First-principles data

According to LDA, the (010) surface of Au8Ag3Al2 [Cmmm] (7.5 Å slab) (remark: doubtful: the k-mesh, or the interpolation on it, may be too coarse) has a vacuum work function of 4.31 eV.
At the r2SCAN level, CaY4Pt5 [P4/mmm] shows a V/N of 21.2 A^3/atom.
According to PET-OMat-S (machine-learned potential), SrCaCuN [Cmcm] has a V/N of 21.7 A^3/atom.
At the r2SCAN level, WAl12 [Im-3] shows a DOS near EF (about ±0.4 eV) of 0.310 states/eV per atom.
According to PBEsol+DMFT, antiperovskite Mn4N [Pm-3m] has a largest paramagnetic-state d-shell local moment at long times of 3.862 Bohr magnetons and a largest unscreened (instantaneous) d-shell local moment of 3.953 Bohr magnetons.
At the BEEF-vdW level, a Li(Ga) center in ordered Mg7In0.5Ga0.5 [P4/mmm] (1 out of 4) (remark: doubtful: it includes the strain energy of another functional's geometry) shows an energy of substitution of 0.29 eV.
At the r2SCAN+rVV10 level, a neutral V(Al) center (next to 10 Al and 4 Cr) in CrAl2 [Cmcm] (48-atom cell, Cr-rich growth conditions) shows a defect formation enthalpy ΔHf of 0.71 eV.
According to PBEsol, CoIn6Bi2 [P-62m] (remark: without LO-TO splitting) has a highest-frequency Γ mode without LO–TO splitting of 175 cm⁻¹.
At the vdW-DF-C09 level, a neutral Ti vacancy (site 1 of 2) in TiNbN2 [P2/m] (24-atom cell, from the pure elements) (remark: doubtful: it includes the strain energy of another functional's geometry) shows a defect formation enthalpy ΔHf of 3.06 eV.
At the PET-MAD-S 1.6 (machine-learned potential) level, the (100) surface of stannite Cu2CdGeSe4 [I-42m] (11.5 Å slab) shows a surface energy of 0.70 J/m2.
According to r2SCAN, the (001) surface of Hf2NiC [Cmcm] (6.7 Å slab) has a mean nearest-neighbour (NN) spacing of 2.270 Å, a geometric slab thickness excluding atomic radii of 5.562 Å and a shortest interatomic distance d_min of 2.154 Å.
At the r2SCAN level, an As(Sn) center (next to 2 Ge and 2 Si) in ordered Sn0.25Ge0.625Si0.125 [Pm] (As doping level: 25%) shows a lattice parameter a of 6.757 Å, a unit-cell edge length b of 4.089 Å, a unit-cell parameter c of 7.190 Å, an average distance from the impurity site to the 4 nearest atoms of 2.553 Å and a per-atom volume change ΔV/V0 of -1.858 %.
According to r2SCAN, Ti16Ta4Al8C11Cl [R3m] has a DOS near EF (about ±0.4 eV) of 0.359 states/eV per atom.
According to r2SCAN+D3(BJ)-ATM, Cd substituting for Ga in Ga2Al3N5 [Imm2] (1 in 10) has a computed largest energy gap near the Fermi level of 2.937 eV and a computed HOMO-LUMO gap of 0.125 eV. Experiment gives Ga2Al3N5 (alloy, P63mc) a band gap of 5.0 eV (film, 10 K, band-edge photoluminescence peak).
At the r2SCAN level, Ni2Al [Pnma] shows a formation energy from the elements of -0.52 eV atom⁻¹.
At the r2SCAN level, a neutral V(Ti) center in KTiS2 [R3m] (28-site supercell) shows a mean outward relaxation of the nearest neighbours around the defect of 0.120 Å and a largest displacement of a host atom of 0.171 Å.
According to PET-OMat-S+D3(BJ) (machine-learned potential), a neutral V(Te) center (site 2 of 2) in ordered GaTe0.5Se0.5 [P-1] (32-atom supercell, referenced to the pure elements) has a defect formation enthalpy ΔHf of 2.40 eV.
According to SevenNet-l3i5 (machine-learned potential), Mg3HfTiMnN6 [C2] has a formation energy from the elements of -1.12 eV atom⁻¹.
According to r2SCAN+D3(BJ), a vanadium-for-Hf substitution in HfCl2Br2 [P2/c] (1 out of 6) has a lattice parameter a of 6.308 Å, a unit-cell edge length b of 7.887 Å, a unit-cell parameter c of 6.145 Å, an average distance from the impurity site to the 6 nearest atoms of 2.399 Å and a per-atom volume change ΔV/V0 of -2.137 %.
According to HSE06, CaAuBiSe3 [P2_1/m] has a computed E_gap of 0.67 eV.
According to HSE06, the (11-20) surface of Sr2PtAl [R3m] (6.5 Å film) has a vacuum work function of 2.83 eV.
At the r2SCAN level, the (010) surface of FePt3Cu2 [Cmmm] (5.8 Å film) shows a total magnetic moment per atom of 0.76 μ_B/atom.
At the r2SCAN level, Fr3RbAg4 [Pmmm] shows a V/N of 43.8 A^3/atom.
At the r2SCAN+SOC level, Ti6PdBi [Pm-3] shows a DOS near EF (about ±0.4 eV) of 1.018 states/eV per atom.
According to PBEsol+D3(BJ), a neutral La-on-Na antisite (site 1 of 2) in Na2LaSbTe4 [P2/m] (32-atom cell, from the pure elements) (remark: doubtful: it includes the strain energy of another functional's geometry) has a defect formation enthalpy ΔHf of -0.38 eV.
According to MS0, a freestanding sheet of ordered ZrSe0.75Te1.25 [Pm] (2 layers thick) has a vacuum work function of 4.96 eV.
At the BEEF-vdW level, Sb substituting for Nb (site 1 of 2) in Nb3S4 [P-3m1] (1 in 12) shows a DOS near EF (about ±0.4 eV) of 0.384 states/eV per atom.
According to r2SCAN, the (010) surface of CsPdBr3 [C2/m] (21.4 Å slab) has an E_vac − E_CBM of 4.86 eV.
At the LDA level, a Sb(Ge) center in Zr2TiGeO8 [I-4] (1 out of 4) shows a net magnetic moment of the simulation cell (spin only) of 0.999 Bohr magnetons and a maximum local spin moment of 0.228 Bohr magnetons.
At the PET-MAD-S 1.6 (machine-learned potential) level, BaTa2S6 [C2/m] shows a V/N of 26.9 A^3/atom.
According to optB88-vdW, a Pb(Ag) center in AgH3NBr [P2_1/m] (1 out of 8) (remark: doubtful: it includes the strain energy of another functional's geometry) has an energy of substitution of 0.47 eV.
According to HSE06, the (11-20) surface of MgYPt4Al2 [R-3m] (6.4 Å slab) has a computed E_gap of 0.00 eV.